DFT-PBEsol run on Sc4SnO8 (#12) finished: bulk elastic modulus = 116 GPa
DFT-PBEsol run on CuSnAs2 (#122) finished: bulk elastic modulus = 69 GPa
DFT-PBEsol run on Pb2TeCl2 (#164) finished: bulk elastic modulus = 36 GPa
DFT-PBEsol run on PtAu2Zn3 (#123) finished: bulk elastic modulus = 159 GPa
MACE-MPA-0 (machine-learned potential) run on Sn3Pb2Si3 (#38) finished: bulk elastic modulus = 38 GPa
DFT-PBEsol run on Sr3HfTi2Pt6 (Cmmm) finished: bulk elastic modulus = 106 GPa
DFT (LDA) run on NaAgF6 (#148) finished: bulk elastic modulus = 38 GPa
DFT-PBEsol run on CuAlO2 (copper aluminum dioxide) (#12) finished: bulk elastic modulus = 182 GPa [experiment: CuAlO2 (R-3m): bulk modulus = 200 GPa (high-pressure X-ray diffraction)]
DFT-PBEsol run on GaAl3P3Sb (Cm) finished: bulk elastic modulus = 74 GPa
PET-OMat-S (machine-learned potential) run on LuTeH (P-6m2) finished: bulk elastic modulus = 84 GPa
PET-MAD-S 1.6 (machine-learned potential) run on LaYAuGe (#38) finished: bulk elastic modulus = 66 GPa
PET-OMat-S (machine-learned potential) run on V2WB6 (R-3m) finished: bulk elastic modulus = 267 GPa
MACE-MPA-0 (machine-learned potential) run on Rb2SiP2 (Ibam) finished: bulk elastic modulus = 32 GPa
SevenNet-0+D3(BJ) (machine-learned potential) run on CsRbAgSb (#11) (remark: doubtful: it relaxed to a cell whose proportions differ from the given one's by over 8%) finished: bulk elastic modulus = 16 GPa
DFT-HSE06 run on RhPt2Mg3 (#123) finished: bulk elastic modulus = 130 GPa
SevenNet-0 (machine-learned potential) run on MgSc2HfO6 (#146) finished: bulk elastic modulus = 157 GPa